| crystal | space group | case | theory | remark | result | lab value |
|---|---|---|---|---|---|---|
| RuRhAl₂ | No. 123 | Au-on-Rh substitution, 12.5% Au | RPBE | - | density of electronic states g(E) within roughly 0.4 eV on either side of the Fermi level 0.334 states/eV per atom | - |
| LiBiBa₆N₂ | No. 187 | - | r2SCAN | doubtful | density of electronic states g(E) within roughly 0.4 eV on either side of the Fermi level 0.575 states/eV per atom | - |
| Li₂PdIn | No. 216 | - | PBEsol | - | density of electronic states g(E) within roughly 0.4 eV on either side of the Fermi level 0.385 states/eV per atom | - |
| cubic BaMoO₃ | - | neutral missing Mo atom, 35-atom cell | r2SCAN | - | density of electronic states g(E) within roughly 0.4 eV on either side of the Fermi level 0.351 states/eV per atom | - |
| HfZrTiN₃ | No. 156 | S-on-N substitution (next to 3 Hf and 3 Zr), 16.7% S | r2SCAN | - | density of electronic states g(E) within roughly 0.4 eV on either side of the Fermi level 0.338 states/eV per atom | - |
| ZrTe2 | - | sheet | WC | - | density of electronic states g(E) within roughly 0.4 eV on either side of the Fermi level 0.318 states/eV per atom | - |
| CoNi₄Al₂Si₃ | No. 38 | Ag-on-Ni substitution (next to 2 Al, 6 Ni and 6 Si), 12.5% Ag | LAK | - | density of electronic states g(E) within roughly 0.4 eV on either side of the Fermi level 0.355 states/eV per atom | - |
| NbWS₄ | No. 187 | Mo-on-W substitution, 1 in 4 | PBE+D3(BJ) | - | density of electronic states g(E) within roughly 0.4 eV on either side of the Fermi level 0.362 states/eV per atom | - |
| PtIr₂PdGe₂Si₂ | No. 6 | - | SCAN | - | density of electronic states g(E) within roughly 0.4 eV on either side of the Fermi level 0.161 states/eV per atom | - |
| GaBSb₂ | No. 160 | Sn-on-Sb substitution (next to 3 B and 1 Ga), 1 in 14 | r2SCAN | - | density of electronic states g(E) within roughly 0.4 eV on either side of the Fermi level 0.099 states/eV per atom | - |
| MgCuAl2 | Cmcm | neutral Al vacancy, 32-atom cell | LDA | - | density of electronic states g(E) within roughly 0.4 eV on either side of the Fermi level 0.309 states/eV per atom | - |
| TaRe | No. 65 | neutral missing Re atom, 32-atom cell | r2SCAN | - | density of electronic states g(E) within roughly 0.4 eV on either side of the Fermi level 0.493 states/eV per atom | - |
| WCoSi | No. 62 | - | PBEsol | - | density of electronic states g(E) within roughly 0.4 eV on either side of the Fermi level 0.692 states/eV per atom | - |
| HfTiGe₂Si₂ | No. 22 | Ta-on-Ti substitution, 1 in 6 | LDA | - | density of electronic states g(E) within roughly 0.4 eV on either side of the Fermi level 0.330 states/eV per atom | - |
| TiTaNb₂C₂ | No. 156 | vanadium-on-Ta substitution, 1 in 4 | TPSS | - | density of electronic states g(E) within roughly 0.4 eV on either side of the Fermi level 0.598 states/eV per atom | - |
| NiSi2 | Fm-3m | Ge substituting for Si, 1 in 16 | rSCAN | - | density of electronic states g(E) within roughly 0.4 eV on either side of the Fermi level 0.272 states/eV per atom | - |
| Nb₃RuN₄ | No. 156 | Sn-on-Nb substitution (site 1 of 3), under -0.75% of biaxial strain in the (0001) plane, 8.33% Sn | PBE | - | density of electronic states g(E) within roughly 0.4 eV on either side of the Fermi level 0.413 states/eV per atom | - |
| CdCuO₂ | No. 156 | - | LDA | - | density of electronic states g(E) within roughly 0.4 eV on either side of the Fermi level 0.663 states/eV per atom; maximum atom-resolved spin moment 0.001 μB | - |
| InAlB₂P₄ | No. 160 | neutral missing In atom, 32-atom cell | r2SCAN | - | density of electronic states g(E) within roughly 0.4 eV on either side of the Fermi level 0.135 states/eV per atom | - |
| delta-MoN | No. 186 | neutral O interstitial, 32-atom cell | r2SCAN | - | density of electronic states g(E) within roughly 0.4 eV on either side of the Fermi level 0.398 states/eV per atom | - |
| rhombohedral Cr₂Se₃ | - | - | PBE | - | density of electronic states g(E) within roughly 0.4 eV on either side of the Fermi level 0.277 states/eV per atom; spin polarization P close to the Fermi level 90.15 %; maximum atom-resolved spin moment 3.071 μB | ordered moment 2.6 μB (for Cr, 6.5 K, quoted from the magnetic structure study of Adachi et al.) |
| alpha-SnO | - | neutral missing Sn atom, 32-atom cell | SCAN | - | density of electronic states g(E) within roughly 0.4 eV on either side of the Fermi level 0.110 states/eV per atom | - |
| SiC | No. 25 | Ga-on-C substitution (next to 4 C), under +2.4% of biaxial strain in the (010) plane, 1 in 16 | PBE+D3 | - | density of electronic states g(E) within roughly 0.4 eV on either side of the Fermi level 0.101 states/eV per atom | - |
| Co₃NiSi₈ | No. 47 | Cu-on-Co substitution (site 1 of 2), 1 in 6 | revTPSS | - | density of electronic states g(E) within roughly 0.4 eV on either side of the Fermi level 0.190 states/eV per atom | - |